First-principles data

orthorhombic CaZrO3 in Pnma / HSE06 / calculated bandgap energy 5.66 eV
KAg7Ta4Nb4O24 in #107 / HSE06 / calculated bandgap energy 2.88 eV
chalcopyrite magnesium germanium arsenide / DD-r²SCANH with spin-orbit coupling / calculated bandgap energy 1.61 eV
LiFeSi4O10 in P2/c / r²SCAN+U / calculated bandgap energy 3.53 eV
V2P in Pnma / r²SCAN+rVV10 / calculated bandgap energy 0.00 eV
Tl2Ca3O6 in #55 / HSE06 / calculated bandgap energy 1.80 eV
Y3InO6 in #206 / HSE06 / calculated bandgap energy 4.04 eV [measured: Y1.5In0.5O3 (alloy, Ia-3): band gap = 4.7 eV (film, UV-vis transmission)]
MnPd6Sb in #123 / r2SCAN / calculated bandgap energy 0.00 eV
Ag16BeAl8B7S31F in #1, non-spin-polarized / B3LYP / calculated bandgap energy 3.25 eV
LaSb3O9 in Cmcm / HSE06 / calculated bandgap energy 3.51 eV
Ag8BiRh7S16 in Cm / r²SCANh / calculated bandgap energy 0.61 eV
Pd2CuIn in I4/mmm / r2SCAN / calculated bandgap energy 0.00 eV
La3GaSe2 in #71 / r²SCAN+rVV10 / calculated bandgap energy 0.00 eV
BeZnSi2P4 in #82 / G0W0 with spin-orbit coupling / calculated bandgap energy 2.15 eV
ordered Hf0.5Zr0.5S3 in #6 / HSE06+D3 / calculated bandgap energy 1.86 eV
Ba2CuScO4 in #123 / DD-r²SCANH with spin-orbit coupling / calculated bandgap energy 4.17 eV